{"formula": "Be3Ir4Si", "sg": "I4/mmm", "xc": "DFT (r2SCAN)", "atomic volume [Å³/atom]": 11.3}
{"formula": "boron subphosphide (B6P)", "sg": "R-3m", "xc": "r2SCAN+rVV10", "atomic volume [Å³/atom]": 8.7}
{"formula": "Be4Ni4RhSi", "sg": "P4/m", "xc": "DFT (r2SCAN)", "atomic volume [Å³/atom]": 9.6}
{"formula": "Be2HfF8", "sg": "P4/nnc", "xc": "r2SCAN0", "atomic volume [Å³/atom]": 11.8}
{"formula": "Cd3F7Sb3Sr5", "sg": "P3", "xc": "r2SCAN+rVV10", "atomic volume [Å³/atom]": 23.1}
{"formula": "wurtzite CdS", "sg": "P63mc", "xc": "r2SCAN+rVV10", "atomic volume [Å³/atom]": 25.0, "experimental value": "volume = 25.12 Å³/atom (diffraction)"}
{"formula": "Hf2O3Zr", "sg": "P-62m", "xc": "DFT (r2SCAN)", "atomic volume [Å³/atom]": 12.5}
{"formula": "Ta2N3Cl", "sg": "C2/m", "xc": "DFT (r2SCAN)", "atomic volume [Å³/atom]": 15.9}